First-principles data

| Formula | Space group | System | experiment | Functional | Calculated band gap [eV] |
|---|---|---|---|---|---|
| Al4C2SSe | I-4 | - | - | GW (G₀W₀@r2SCAN) | 2.47 |
| Ge3 Si1 Sr1 | I4mm | - | - | HSE06 | 0.00 |
| La2 O2 Sb1 | I4/mmm | - | La2 O2 Sb1 (anti-ThCr2Si2 type tetragonal, I4/mmm): band gap = 0.17 eV (film, optical absorption) | MS1 | 0.00 |
| tantalum pentoxide | Pmmn | - | Ta2O5 (phase not stated): band gap = 3.9 eV | HSE06 | 3.79 |
| ordered AlAs₀.₅Sb₀.₅ | R3̄m | - | - | HSE06 | 0.00 |
| Cd1 Sn1 Te2 | P3m1 | +3% biaxial (0001) strain at constant perpendicular cell length | - | HSE06 | 0.51 |
| Cd1 Pb2 Se4 Sn1 | R3̄m | - | - | B3LYP | 1.05 |
| rhombohedral barium bismuthate | - | - | - | M06-SX | 1.38 |
| ZnO | F-43m | - | band gap = 3.27 eV (zinc blende) | HSE12s | 2.81 |
| Br2 Cl4 Mo1 Rb2 | I4/mmm | - | - | HISS | 2.23 |
| Pb2 Pt3 Si1 Ti3 | P3m1 | fixed Ti₃Pt₃Ge₂Si cell | - | DD-RSH-CAM | 1.06 |
| Fr1 Nb1 S4 Tl2 | I4̄2m | +1.6% axial strain in the [110] direction | - | PBEsol | 2.34 |